Simulation summary

* CdAlSbSe (space group R3m): HSE calculated minimum direct energy gap 1.27 eV
* TcNi$_2$ (space group Immm), (001) surface plane, no spin: r²SCAN E$_{surf}$ 2.60 J m-2
* ilmenite-type MgGeO3 (space group R-3), (11-26) surface: r²SCAN+U E$_{surf}$ 1.41 J m-2
* AgZnGaS$_3$ (space group C222$_1$): HSE calculated minimum direct energy gap 2.44 eV
* mullite-type Bi$_2$Fe$_4$O$_9$, gap: own, wavelength: 700, thickness: 200: r²SCAN+U with independent particles and r²SCAN+U's gap, where absorption reaches 1 per μm E(α = 1 μm⁻¹) 2.74 eV
* Bi$_3$GaO$_6$ (space group Cmc2$_1$): r²SCANh, of the electrons alone, at long wavelengths birefringence Δn 0.088, refractive index n 2.269
* BaLa$_2$MnS$_5$ (space group I4/mcm): r²SCAN cell volume per atom 24.7 Å3/atom; vs experiment: volume 24.61 Å³/atom (diffraction)
* CrP$_2$O$_7$ (space group P2$_1$): derived from displacements and Berry phases for the dielectric response (r²SCAN) average frequency of the IR-active modes 360 cm⁻¹
* BaGaBi$_2$ (space group Cmcm): r²SCAN spectral bandwidth of optical hyperbolicity 0.30 eV, chroma √(a*² + b*²) 8, lightness in CIE L*a*b* colour space 67, CIELAB a* 6, colour coordinate b* -5, smallest principal value of ħω_p 1.35 eV
* Ca2BN (space group C2/m): r²SCAN compression modulus 44 GPa
* Mg3In2S6 (space group C2/m): GGA-PBEsol formation enthalpy -1.02 eV per atom
* ordered Ba$_{1.5}$Sr$_{0.5}$CaWO$_6$ (space group P1), (10-1) surface plane: r²SCAN+rVV10 E$_{surf}$ 1.22 J m-2